Compound & Symmetry & System & Theory & Remark & Result & expt. \\
\hline
Na$_{2}$ReMoO$_{6}$ & R-3 & - & GGA-PBE & - & ΔH$_{f}$ -1.87 eV/atom & - \\
In$_{5}$Al$_{2}$P$_{2}$As$_{5}$ & R3m & +1% [0001] uniaxial strain & GFN1-xTB (tight binding) & - & strain energy 0.526 meV atom⁻¹; uniaxial normal stress (compression negative) 0.669 GPa & - \\
Ba$_{2}$TiSnO$_{6}$ & P4/mmm & (001) plane strained biaxially by +2.4%, remaining dimensions unchanged & SCAN & - & strain energy 18.12 meV atom⁻¹; mean in-plane normal stress in the tension-positive convention 8.738 GPa & - \\
TaZr$_{2}$TiO$_{8}$ & C2/m & - & GGA-PBE & - & net spin moment 0.08 μB per atom & - \\
HfZr$_{2}$N$_{3}$ & P2/m & - & GGA-PBE & without LO-TO splitting & top zone-centre optical mode 505 cm^-1 & - \\
SrSnBr4 & P4/nmm & at 4 GPa & r2SCAN+rVV10 & - & volume 27.3 Å³ per atom & - \\
GeSiO$_{4}$ & Cmmm & +3% [010] uniaxial strain & GW (G0W0 from LDA) & - & theoretical minimum vertical band gap 5.164 eV & - \\
TiSi$_{2}$C$_{2}$Sn & P3m1 & - & TPSS & - & density of states within about 0.2 eV of the Fermi energy 0.396 states/eV per atom; maximum local spin moment 0.290 Bohr magnetons & - \\
Au$_{2}$PdInSn$_{4}$ & P2/m & - & GGA-PBEsol & - & density of states within about 0.2 eV of the Fermi energy 0.419 states/eV per atom & - \\
cubic SrRuO3 & Pm-3m & - & WC & - & density of states within about 0.2 eV of the Fermi energy 0.594 states/eV per atom; spin polarisation near the Fermi level 8.12 %; maximum local spin moment 0.838 Bohr magnetons & SrRuO3 (Pnma): ordered moment = 1.4 μB (for Ru, neutron powder diffraction) \\
AlB$_{2}$Sb$_{3}$ & P3m1 & - & r2SCAN meta-GGA & - & density of states within about 0.4 eV of the Fermi energy 0.326 states/eV per atom & - \\
CdMnGeO$_{4}$ & Imma & under biaxial strain of +1.2% in the (001) plane & MACE-MPA-0 (machine-learned potential) & - & volume 12.8 Å³ per atom & - \\
AlAs (aluminum arsenide) & - & - & MACE-MPA-0+D3(BJ) (machine-learned potential) & - & bulk modulus B$_{0}$ 91 GPa & bulk modulus = 74 GPa (zincblende) \\
beta-gallia & C2/m & under biaxial strain of +2.4% in the (001) plane & GGA-PBEsol & - & volume 10.9 Å³ per atom & unstrained Ga2O3 (C2/m): volume = 10.44 Å³/atom (273 K, diffraction) \\
Cu2GaBS4 & I-4 & - & GGA-PBEsol & - & volume 16.0 Å³ per atom & - \\
Na8MnO6 & P63cm & - & r2SCAN meta-GGA & - & net spin moment 0.20 μB per atom & - \\
B3 zirconium monocarbide & - & - & HSE03 & - & theoretical band gap 0.79 eV & - \\
Ag$_{2}$TaNbO$_{6}$ & R3 & under biaxial strain of +1.6% in the (11-20) plane & CHGNet 0.3.0 (machine-learned potential) & - & volume 12.9 Å³ per atom & - \\
Mo$_{3}$N$_{2}$ & R3m & - & PET-OMat-S (machine-learned potential) & - & volume 11.3 Å³ per atom & - \\
Ta$_{3}$VS$_{10}$ & Pm & - & revPBE & - & theoretical band gap 0.00 eV & - \\
ZnTe (zinc telluride) & - & under biaxial strain of -1% in the (110) plane & PBE0@PBE & - & theoretical band gap 2.62 eV & unstrained ZnTe (cubic, F-43m): band gap = 2.28 eV (300 K, direct) \\
cubic LaTiO3 & Pm-3m & -2.4% biaxial strain in the (001) plane & r2SCAN meta-GGA & - & theoretical band gap 0.00 eV & unstrained LaTiO3 (phase not stated): band gap = 0.2 eV (antiferromagnetic insulating state, below 125 K) \\
TaNbO$_{5}$ & Cm & under biaxial strain of -2.25% in the (001) plane & HSE06@PBE & - & theoretical minimum vertical band gap 5.001 eV & - \\
TiIrSi$_{2}$ & P2$_{1}$/m & under biaxial strain of +2% in the (001) plane & r2SCAN meta-GGA & - & longest Ir–neighbour distance in the first coordination sphere 2.623 Å; ε$_{zz}$ (z normal to the (001) plane) -2.121 % & - \\
AuO$_{4}$I & I-42m & - & PBE+D3(BJ) & doubtful & avg. NN distance r$_{NN}$ 1.914 Å; lattice parameter a 5.168 Å; cell length c 7.208 Å; mean distance d$_{avg}$ of the 4 nearest atoms from the Au site 2.289 Å & - \\
Ti3W3C5 & Cm & +1.6% biaxial strain in the (001) plane & GGA-PBEsol & - & volume 11.1 Å³ per atom & - \\
thortveitite-type Mg2As2O7 & C2/m & - & SevenNet-0 (machine-learned potential) & - & volume 12.3 Å³ per atom & volume = 11.77 Å³/atom (diffraction) \\
In$_{3}$GaP$_{4}$ & Amm2 & - & PET-OMat-S (machine-learned potential) & - & θ$_{D}$ from the mean sound velocity 308.2 K & - \\
In$_{2}$AsP & P-4m2 & +2% [001] uniaxial strain, lateral dimensions fixed & GGA-PBE & - & avg. NN distance r$_{NN}$ 2.633 Å; minimum first-shell distance around P 2.618 Å; longest P–neighbour distance in the first coordination sphere 2.618 Å & - \\
chalcopyrite silver aluminum diselenide & I-42d & - & GGA-PBE & - & lattice parameter a 6.029 Å; cell length c 11.12 Å; volumetric mass density 4.810 g/cc; avg. NN distance r$_{NN}$ 2.488 Å; minimum first-shell distance around Al 2.425 Å; longest Al–neighbour distance in the first coordination sphere 2.425 Å & a = 5.968, c = 10.77 Å (chalcopyrite, 298 K), density = 5.07 g/cm³ (chalcopyrite, X-ray) \\
Co$_{3}$C (tricobalt carbide) & Pnma & -2.4% [100] uniaxial strain & GGA-PBEsol & - & density of states within about 0.4 eV of the Fermi energy 1.105 states/eV per atom; spin polarisation near the Fermi level -47.82 %; maximum local spin moment 0.987 Bohr magnetons; strain energy 5.443 meV atom⁻¹; uniaxial normal stress (compression negative) -8.350 GPa & - \\
rhombohedral antimony & R-3m & -2.25% [1-100] uniaxial strain, lateral dimensions fixed & GGA-PBE & - & avg. NN distance r$_{NN}$ 2.929 Å; minimum first-shell distance around Sb 2.929 Å; longest Sb–neighbour distance in the first coordination sphere 3.399 Å & - \\